Simulation summary

DFT-PBEsol run on Ba3MnGe2O8 [P-3m1], neutral O vacancy (2-fold site), 28-atom cell finished: calculated largest gap near EF = 1.528 eV, calculated energy gap between occupied and unoccupied states = 1.528 eV
DFT (r2SCAN) run on Cd3Zn2S5 [R3m], P substituting for S (site 5 of 5), 5% P (remark: doubtful: the moment doesn't fit the electron count, so bands are partly filled on this k-mesh) finished: calculated largest gap near EF = 1.736 eV, calculated energy gap between occupied and unoccupied states = 0.000 eV
M06-HF run on Cd2HgTe3 [P-4m2], neutral missing tellurium atom (site 2 of 3), supercell of 24 atoms finished: calculated largest gap near EF = 6.094 eV, calculated energy gap between occupied and unoccupied states = 6.094 eV
hybrid DFT (HSE06) run on GeSi3 [Pmmn] finished: calculated largest gap near EF = 1.117 eV, calculated energy gap between occupied and unoccupied states = 1.117 eV
rVV10 run on Hf4ZrS5Se5 [P3m1] finished: calculated largest gap near EF = 0.270 eV, calculated energy gap between occupied and unoccupied states = 0.270 eV
DFT (r2SCAN) run on ordered SnS1.8Se0.2 [P3m1], germanium atom occupying a tin lattice site (site 5 of 5), 1 out of 15 finished: calculated largest gap near EF = 0.847 eV, calculated energy gap between occupied and unoccupied states = 0.847 eV
r2SCAN+rVV10 run on rhombohedral double perovskite Ba2BiTaO6, tellurium atom occupying a bismuth lattice site, 1 out of 4 finished: calculated largest gap near EF = 1.040 eV, calculated energy gap between occupied and unoccupied states = 0.935 eV [experimental value: Ba2BiTaO6 (R-3): band gap = 3.2 eV (film, 40 nm, optical absorption)]
hybrid DFT (HSE06) run on MgZn6Se5Te2 [R3m] finished: calculated largest gap near EF = 1.245 eV, calculated energy gap between occupied and unoccupied states = 1.245 eV
M11 run on NaAlSe2 [I-42d], phosphorus atom occupying a selenium lattice site, 1 out of 16 (remark: doubtful) finished: calculated largest gap near EF = 6.248 eV
ωB97X run on TiSi2C3 [Cm], neutral missing carbon atom (site 4 of 6), supercell of 48 atoms finished: calculated largest gap near EF = 5.453 eV, calculated energy gap between occupied and unoccupied states = 5.453 eV, cell spin magnetic moment = 2 Bohr magnetons, highest spin magnetic moment among all atomic sites = 0.570 Bohr magnetons
hybrid DFT (HSE06) run on SrRuIrO6 [P312] (remark: doubtful) finished: calculated largest gap near EF = 1.524 eV, calculated energy gap between occupied and unoccupied states = 1.524 eV, highest spin magnetic moment among all atomic sites = 1.981 Bohr magnetons
evGW@r2SCAN run on KFeO2 [I-42d] finished: calculated largest gap near EF = 4.680 eV, calculated energy gap between occupied and unoccupied states = 4.680 eV
hybrid DFT (HSE06) run on gamma-GaSe [R3m] finished: calculated largest gap near EF = 1.853 eV, calculated energy gap between occupied and unoccupied states = 1.853 eV [experimental value: band gap = 2.0 eV]
mBEEF run on SbSeCl, iodine atom occupying a selenium lattice site in a sheet, 1 out of 10 finished: calculated largest gap near EF = 1.293 eV, calculated energy gap between occupied and unoccupied states = 0.000 eV
HSEsol run on Ge7S2SeTe4 [Cm], neutral S-on-Ge antisite (site 7 of 7), 42-atom cell finished: calculated largest gap near EF = 0.276 eV, calculated energy gap between occupied and unoccupied states = 0.000 eV
hybrid DFT (HSE06) run on rubidium hexafluorozirconate (Rb2ZrF6) [P-3m1] finished: calculated largest gap near EF = 9.238 eV, calculated energy gap between occupied and unoccupied states = 9.238 eV